| compound | symmetry | case | theory | remark | result | experimental value |
|---|---|---|---|---|---|---|
| Ca3Ag2Zn | Cmmm | - | DFT-r2SCAN | - | length of lattice vector a 5.186 Å; lattice constant b 15.62 Å; length of lattice vector c 3.677 Å; ρ_calc 4.477 g cm⁻³; mean distance to the closest neighbouring atom 3.176 Å | - |
| K2PtH4 | I4/mmm | - | DFT-HSE06 | - | computed min. direct gap 3.749 eV | - |
| Ga3AlBSb5 | R3m | - | vdW-DF3-opt1 | - | mean density of states in a window of roughly ±0.2 eV centred on E_F 0.035 states/eV per atom | - |
| Hf4ZnGaN2 | P-6m2 | - | SevenNet-0 (machine-learned potential) | - | formation energy -1.08 eV/atom | - |
| Cd2HgSSe2 | P3m1 | - | DFT-PBEsol | - | formation energy -0.46 eV/atom | - |
| CoZnSn2O6 | R3 | - | DFT-PBEsol | - | elastic constant C13 108.0 GPa; elastic constant C33 213.6 GPa; elastic constant C44 34.73 GPa; largest on-site spin moment 2.526 μ_B; Poisson's ratio (Hill) 0.371; speed of sound (longitudinal, polycrystalline) 5.865 km/s | - |
| TeAsI | P3m1 | - | rVV10 | - | bulk modulus B 29 GPa | - |
| Ti5Ru | P4/mmm | - | DFT-r2SCAN | - | ab-plane electron-phonon resistivity at 300 K 45.90 micro-ohm cm; c-axis electron-phonon resistivity at 300 K 112.3 micro-ohm cm; electron-phonon coupling constant λ 1.102; electronic mean free path ℓ at 300 K 1.879 nm | - |
| Zr3WIn2C2 | P3m1 | - | DFT-HSE06 | - | average volume per atom 17.1 Å3/atom | - |
| Hf2Si | I4/mcm | +2% uniaxial strain along [110], other dimensions held | DFT-PBEsol | - | lowest zone-center optical phonon frequency (negative if imaginary) 103.4 cm-1 | - |
| Ti4Ru4C3N | I4mm | - | MACE-MPA-0 (machine-learned potential) | - | bulk modulus B 253 GPa | - |
| Sb4Al3PAs6 | R3m | - | optB86b-vdW | - | computed band gap 0.00 eV | - |
| Ta4Mo | R-3m | - | DFT-r2SCAN | - | average volume per atom 17.5 Å3/atom | - |
| ordered HgSe0.5S0.25Te0.25 | Pm | - | DFT-HSE06 | - | formation energy -0.27 eV/atom | - |
| chalcopyrite ZnGeP2 | I-42d | +1% biaxial strain parallel to (110) | DFT-PBEsol | without LO-TO splitting | maximum zone-center phonon frequency (no LO-TO splitting) 379 cm-1 | unstrained ZnGeP2 (I-42d): highest zone-centre phonon 399 cm⁻¹ (optical phonon spectroscopy) |
| V3Ta2TiC6 | P4mm | - | r2SCAN+SOC | - | average volume per atom 10.0 Å3/atom | - |
| SrFeCoP2 | I-4m2 | - | optB88-vdW+U | - | average volume per atom 16.5 Å3/atom | - |
| Ta4Si2CN | P-3m1 | - | DFT-PBEsol | without LO-TO splitting | maximum zone-center phonon frequency (no LO-TO splitting) 648 cm-1 | - |
| VGe2 | P6222 | - | DFT-HSE06 | - | average volume per atom 14.2 Å3/atom | - |
| B2AsSb | P-4m2 | +1.5% shear, axes [100] and [001] | DFT-r2SCAN | - | lowest zone-center optical phonon frequency (negative if imaginary) 161.2 cm-1; κ_l,avg (300 K) 288.6 W/(m K); κ_L (⊥ c, 300 K) 329.9 W/(m K); c-axis phonon thermal conductivity κ_ph at T = 300 K 206.0 W/(m K); κ_l,avg (300 K, no isotope scattering) 389.7 W/(m K) | - |
| Pb5S3Se2 | R-3m | -4.5% uniaxial strain along [0001] | BEEF-vdW | - | average volume per atom 28.5 Å3/atom | - |
| ordered Ga0.5Al0.5N | Pmmn | - | r2SCAN+D3(BJ) | - | computed band gap 2.77 eV | - |
| LaCuP | I41md | - | vdW-DF-cx | - | average volume per atom 19.7 Å3/atom | - |
| ordered SiZr0.5Ti0.5O4 | Cmm2 | - | PET-OMAD-S (machine-learned potential) | - | average volume per atom 9.6 Å3/atom | - |